Crystal, Symmetry, Method, Remark, Result, experiment
hafnium manganese germanide (HfMn6Ge6), Immm, r2SCAN meta-GGA, -, net moment 1.04 μB per atom, -
Rb2AlS2I, Ama2, HSEsol, -, net moment 0.00 μB per atom, -
sodium tantalum chloride, P312, r2SCAN meta-GGA, -, density 3.22 g/cm³; energy above competing phases 17 meV/atom; cohesive energy 3.82 eV/atom, -
sodium hafnium nitride (NaHf2N3), P-3m1, DFT (PBE), -, density 9.10 g/cm³; energy above competing phases -166 meV/atom; cohesive energy 6.36 eV/atom, -
niobium pentaiodide, P-1, r2SCAN+rVV10, -, volume 38.5 Å³ per atom, volume 37.95 Å³/atom (diffraction)
Ti-Zn compound TiZn, P4/mmm, r2SCAN+rVV10, -, largest atomic moment 0.73 μB; magnetisation 0.00 T; size of the spin polarisation at Fermi level 0.0 %; lead of parallel spins over the best other order -4.8 meV per magnetic atom, -
NaCrH4, R3, r2SCAN meta-GGA, -, energy of formation -0.07 eV per atom, -
lanthanum aluminum vanadium oxide (La2AlVO6), P2_1/c, r2SCAN meta-GGA, -, net moment 0.00 μB per atom, -
GeTe2, Pc, r2SCAN+D4, -, density 5.83 g/cm³; states at Fermi level 0.06 per eV per atom, -
Zr2AuZn2Al3, Fmm2, r2SCAN meta-GGA, -, volume 17.0 Å³ per atom, -
MnNiP, F-43m, r2SCAN meta-GGA, -, energy of formation -0.48 eV per atom, -
As1 Cl1 Te1, P6_3mc, vdW-DF-cx, -, calculated least direct gap 1.10 eV, -
Ba2LuNbO6, P21/c, G0W0@r2SCAN, -, least direct gap by G0W0 from r2SCAN 4.51 eV; excess of the least direct gap over the band gap by G0W0 from r2SCAN 0.16 eV, -
Li-Ba-Bi compound LiBaBi, P-6m2, r2SCAN meta-GGA, -, calculated least direct gap 0.79 eV, -
YNiIn, P-62m, r2SCAN meta-GGA, -, density 7.26 g/cm³; cohesive energy 4.27 eV/atom; states at Fermi level 0.885 per eV per atom, -
C1 Cl1 La2 N3, Cmmm, r2SCAN meta-GGA, -, shear modulus 26 GPa; Young's modulus 71 GPa, -
LiTlSe2, I-42d, DFT (PBE), -, volume 28.2 Å³ per atom, -
Hf2 O6 Te1, P2_1/c, r2SCAN meta-GGA, -, energy of formation -2.87 eV per atom, -
LiCoAlF6, P312, r2SCAN+U, -, density 3.81 g/cm³; energy above competing phases 7 meV/atom, -
Tl2ReBr6, Fm-3m, r2SCAN meta-GGA, -, largest atomic moment 1.95 μB; magnetisation 0.00 T; lead of parallel spins over the best other order -19 meV per magnetic atom, -
K6Na5Al3H18, Cmmm, r2SCAN meta-GGA, -, volume 16.4 Å³ per atom, -
Zr-Mn compound ZrMn, P4/mmm, r2SCAN meta-GGA, -, density 6.44 g/cm³; energy above competing phases 126 meV/atom; cohesive energy 4.46 eV/atom; states at Fermi level 1.41 per eV per atom, -
Hf-Ir-Pt compound Hf3Ir2Pt7, P4/mmm, r2SCAN meta-GGA, -, bulk modulus 260 GPa, -
praseodymium iron cobalt silicide (Pr2Fe3Co6Si9), I4/mmm, r2SCAN meta-GGA, 4f moments left out; the magnetic order is undecided, net moment 0.07 μB per atom, -